Simulation summary

We ran r2SCAN on Li₂CdSiSe₄ (I4̄) and found that its volume is 24.3 Å3/atom.

When SrLi2SiTe4 (I-42m) (+0.8% biaxial strain in the (001) plane) is calculated with PBEsol, the volume is 29.1 Å3/atom.

We ran PBEsol on ordered Si₂.₅Ge₀.₅P₄ (R3̄m) and found that its volume is 17.2 Å3/atom.

We ran PET-MAD-S 1.6 (machine-learned potential) on Au2GeSSe2 (Imm2) and found that its volume is 23.9 Å3/atom.

We ran HSE06 on WPd₄ (I4/m) and found that its volume is 14.7 Å3/atom.

When WIr2Si2 (P-3m1) is calculated with r2SCAN+rVV10, the volume is 14.8 Å3/atom.

When B11 TiAu (P4/nmm) is calculated with MACE-MPA-0 (machine-learned potential), the volume is 16.8 Å3/atom. In experiments on TiAu (Pm-3m), the volume is 17.23 Å³/atom (diffraction).

We ran r2SCAN on Ti2AlC (R3m) and found that its volume is 13.9 Å3/atom.

When YTi₂N₃ (I4/mmm) is calculated with PET-MAD-S 1.6 (machine-learned potential), the volume is 11.3 Å3/atom.

When HfZrCN (R3m) is calculated with OFR2, the volume is 12.2 Å3/atom.

We ran SCAN on InSiCN (P3m1) and found that its volume is 12.5 Å3/atom.

We ran PBEsol on ScZrRuIr (F4̄3m) and found that its volume is 16.6 Å3/atom.

We ran PBEsol on ordered In₀.₂Al₀.₈Sb (Imm2) (+1.5% biaxial strain in the (001) plane) and found that its volume is 30.6 Å3/atom.

We ran PBEsol on TaNi5 (P-62m) (-3% uniaxial strain along [0001]) and found that its volume is 11.3 Å3/atom.

When CrMn₂Ni (P4/mmm) (-0.75% uniaxial strain along [100]) is calculated with PBEsol (remark: doubtful), the volume is 11.3 Å3/atom.

We ran LAK on Sr₈RuIr₃ (Pm3̄m) (+2% uniaxial strain along [111]) and found that its volume is 33.3 Å3/atom.

When Ba₂SrWO₆ (I4/m) is calculated with PBEsol, the volume is 15.5 Å3/atom.

We ran PBEsol on Al₅N₂SbP₂ (Cm) and found that its volume is 16.7 Å3/atom.

When MgHfPtZn (F-43m) is calculated with PBEsol, the volume is 16.6 Å3/atom.

When Fe9Ge (C2/m) (at 20 GPa) is calculated with PET-OMat-S (machine-learned potential), the volume is 10.2 Å3/atom.

When ordered K₀.₅Na₀.₅NbO₃ (R3m) is calculated with r2SCAN, the volume is 12.7 Å3/atom.

We ran PBEsol on LaCu₂BiO₂S₂ (P4mm) and found that its volume is 15.9 Å3/atom.

When ZrAuCuAl (F4̄3m) is calculated with HSE06, the volume is 16.7 Å3/atom.

We ran HSE06 on GdSc₄ (I4/mmm) (remark: doubtful) and found that its volume is 27.0 Å3/atom.